Simulation summary

## 4H-CSi in P63mc, under biaxial strain of +0.5% in the (0001) plane
GGA-PBEsol results
lattice parameter a: 3.095 Å
c-axis lattice parameter: 10.07 Å
crystallographic density Dx: 3.188 g/cc
mean NN distance: 1.892 Å
smallest first-neighbour distance of silicon: 1.891 Å
first-shell Si bond distance (max.): 1.897 Å
expt.: unstrained CSi (4H, P63mc): a = 3.08 Å (may contain about 1 at% Al, X-ray diffraction), density = 3.21 g/cm³

## Ga2AlAs3 in P3m1
PBE+D3 results
ΔHf: -0.40 eV/atom

## tetragonal Ag6AuPd in P4/mmm, uniaxial [001] strain of -2%
r²SCAN results
lattice parameter a: 4.118 Å
c-axis lattice parameter: 7.995 Å
crystallographic density Dx: 11.64 g/cc
mean NN distance: 2.859 Å
smallest first-neighbour distance of gold: 2.891 Å
first-shell Au bond distance (max.): 2.912 Å

## monoclinic FeO4 in C2/c, lattice parameters set to RuO4 values
HSE results
calculated Eg: 1.82 eV

## MoS2Se2Ta, 2D sheet, +0.5% equibiaxial in-plane strain
GGA-PBEsol results
density of states N(E) averaged over approximately EF ± 0.2 eV: 0.403 states/eV per atom
elastic strain energy: 0.595 meV atom⁻¹
average in-plane stress (tensile positive): 0.712 N/m

## rutile GeO2, under biaxial strain of -1% in the (001) plane
PBE+D3(BJ)-ATM results
lowest ω_opt(Γ) (< 0 if imaginary): 142.0 1/cm
relative permittivity εr (electronic contribution, averaged over directions): 4.482
n∞ (orientational average): 2.117
expt.: unstrained GeO2 (P42/mnm): electronic permittivity = 4.4 (along c); unstrained GeO2 (crystalline, 6-coordinated Ge, P42/mnm): refractive index = 2.016 (at 589 nm, mean over crystal directions if anisotropic)

## rhombohedral C5NbTa3Ti in R3m, under biaxial strain of +2.25% in the (10-10) plane
GGA-PBE results
density of states N(E) averaged over approximately EF ± 0.2 eV: 0.327 states/eV per atom
elastic strain energy: 20.50 meV atom⁻¹
half-trace of the in-plane stress tensor (compression negative): 12.82 GPa

## trigonal HgSe2Zn in P3m1, ordered, space group P3m1, 38% unlike pairs
Stillinger-Weber (force field) results
elastic constant C44: 17.81 GPa
ω_max(Γ) of the simulation cell: 321.1 1/cm
energy relative to the P3m1 ordering with 25% unlike pairs: 0.001 meV atom⁻¹
VRH Poisson's ratio: 0.330
longitudinal wave velocity of the polycrystalline aggregate: 3.583 km/s
transverse acoustic velocity vT in polycrystalline form: 1.807 km/s

## trigonal Co2Pd in P-3m1
GGA-PBEsol results
density of states N(E) averaged over approximately EF ± 0.2 eV: 0.885 states/eV per atom
average Fermi velocity: 3.651 10⁵ m/s
spin polarisation in the vicinity of the Fermi level: -62.30 %
maximum spin magnetic moment on a single atom: 1.789 μB

## SnSi3O8 in C2/m
PET-OMat-S (machine-learned potential) results
mean atomic volume: 9.1 Å³/atom

## rhombohedral HgPbS2 in R-3m
MACE-MPA-0 (machine-learned potential) results
mean atomic volume: 23.9 Å³/atom

## rhombohedral AlN4Sc2Y in R3m
GGA-PBE results
mean atomic volume: 11.5 Å³/atom

## triclinic O4Rb4Sn in P-1
GGA-PBE results
mean atomic volume: 23.7 Å³/atom
expt.: volume = 22.45 Å³/atom (293 K, diffraction)

## wurtzite CdTe, uniaxial [1-100] strain of +0.5%
GGA-PBEsol results
lowest ω_opt(Γ) (< 0 if imaginary): 27.49 1/cm

## trigonal Be5Cd3Hg3S12Zn in P31m, under biaxial strain of -1.5% in the (0001) plane
r²SCAN results
mean atomic volume: 19.7 Å³/atom

## InP, (001)-plane biaxial strain: +2%, cell clamped out of plane
HSE06@PBE results
calculated Eg: 0.76 eV
expt.: unstrained InP (F-43m): band gap = 1.35 eV (300 K)